Simulation summary

crystal & symmetry & system & theory & remark & result & experimental value \\
\hline
Sc$_{4}$IrPt$_{2}$Zn & R-3m & neutral point defect Vac$_{\mathrm{Zn}}$, vs. pure elements, 32 atoms/cell & hybrid DFT (HSE06) & doubtful: it includes the strain energy of another functional's geometry & formation energy 0.33 eV & - \\
YScSe2 & P-3m1 & (11-20) surface, 9.5 Å film & r²SCAN+SOC & - & electronic DOS in a window of about ±0.2 eV centered on the Fermi energy 0.729 states/eV per atom & - \\
barium hexaboride & Pm-3m & (110) face, 6.0 Å thick film & PBEsol+D3 & doubtful & workfunction 4.48 eV & BaB6 (Pm-3m): work function = 3.45 eV (thermionic emission) \\
Pd$_{5}$Au$_{2}$Te & I4/mmm & (100) face, 10.2 Å thick film & hybrid DFT (HSE06) & - & calculated band-gap energy 0.00 eV & - \\
ZrTiGe & I4/mmm & (001) face, 22.3 Å thick film & optB88-vdW & - & calculated band-gap energy 0.00 eV & - \\
ordered W$_{0.4}$Mo$_{0.6}$ & I4/mmm & (110) face, 8.9 Å thick film & hybrid DFT (HSE06) & - & calculated band-gap energy 0.00 eV & - \\
La6InPbGe & P-6 & - & mBEEF & doubtful: it includes the strain energy of another functional's geometry & enthalpy of mixing ΔH$_{mix}$ from the P-62m end members La$_{6}$InGe$_{2}$ and La$_{6}$InPb$_{2}$ 0.787 meV atom⁻¹ & - \\
NbSn2S6 & C2/m & - & r²SCAN+D3(BJ) & - & electronic DOS in a window of about ±0.4 eV centered on the Fermi energy 0.255 states/eV per atom & - \\
CoPtCu$_{2}$ & I4/mmm & (100) face, 3.6 Å thick film & PET-OMat-S (machine-learned potential) & - & E$_{surf}$ 1.83 J/m2 & - \\
cesium auride oxide & P6$_{3}$/mmc & - & DFT-PBEsol & - & volume per atom 35.6 Å^3/atom & volume = 37.49 Å³/atom (diffraction) \\
Mo2C & P-31m & Mg substituting for Mo, 1 in 18 & hybrid DFT (HSE06) & - & energy of substitution 0.40 eV & - \\
MnCoGa & I4mm & (110) face, 8.3 Å thick film & PBEsol+DMFT & - & largest persistent d-electron local moment in the paramagnet 3.506 Bohr magnetons; largest instantaneous d-shell magnetic moment 3.668 Bohr magnetons & - \\